{"compound": "Ni2Pd3PtFe2", "space_group": "Pmm2, No. 25", "method": "DFT-PBEsol", "longest distance from Pd to its first shell of neighbours [Å]": 2.742}
{"compound": "ordered MoS0.5Se1.5", "system": "atomically thin sheet", "method": "vdW-DF-cx", "remark": "doubtful", "ionization potential [eV]": 5.41}
{"compound": "barium zirconium oxide (BaZrO3)", "space_group": "P4mm, No. 99", "system": "on the lattice of PbZrO3", "method": "HSE06@PBE", "theoretical band gap [eV]": 4.97, "expt.": "unstrained BaZrO3 (perovskite, Pm-3m): band gap = 5.0 eV (powder, optical spectroscopy)"}
{"compound": "NaCuO", "space_group": "F-43m", "method": "SevenNet-0 (machine-learned potential)", "lowest optical phonon at the zone centre (negative if imaginary) [cm⁻¹]": -72.47}
{"compound": "CoMnLa", "space_group": "Imma, No. 74", "method": "LDA (VWN)", "density of states within about 0.2 eV of the Fermi level [states/eV per atom]": 0.914, "spin polarisation near the Fermi level [%]": -8.29, "largest spin moment on one atom [μB]": 2.649}
{"compound": "Al4Ga3As7", "space_group": "R3m, No. 160", "system": "R3m order with 14% unlike pairs", "method": "DFT-HSE06", "theoretical band gap [eV]": 1.63}
{"compound": "In3Ni2", "space_group": "P-3m1, No. 164", "method": "AM05", "remark": "doubtful: it includes the strain energy of another functional's geometry", "energy of formation [eV per atom]": -0.18, "expt.": "formation enthalpy = -104 kJ/mol (at 298 K)"}
{"compound": "MAX-phase GaTi2C", "system": "+3.6% shear strain between [0001] and [11-20]", "method": "DFT-PBEsol", "mean distance to the nearest neighbour [Å]": 2.252, "shortest distance from Ti to its first shell of neighbours [Å]": 2.084, "longest distance from Ti to its first shell of neighbours [Å]": 2.104}
{"compound": "K5AgS3", "space_group": "P-62m", "system": "+3% biaxial strain in the (0001) plane", "method": "DFT (LDA)", "volume [Å³ per atom]": 31.4}
{"compound": "lead zirconium oxide (PbZrO3)", "space_group": "Amm2, No. 38", "system": "-1.6% biaxial strain in the (001) plane", "method": "DFT-PBEsol", "hole mass (harmonic mean over directions) [m_e]": 0.556, "energy relative to the unstrained cell [meV/atom]": 6.494, "mean in-plane stress, positive in tension [GPa]": -4.317}
{"compound": "Ni9FeMn2", "space_group": "Cmmm, No. 65", "system": "-2% biaxial strain in the (001) plane", "method": "DFT-PBEsol", "longest distance from Ni to its first shell of neighbours [Å]": 2.494, "strain normal to the (001) plane [%]": 2.194}
{"compound": "Ba2ZrNbO6", "space_group": "P4/mmm", "method": "DFT-PBE", "energy of formation [eV per atom]": -3.05}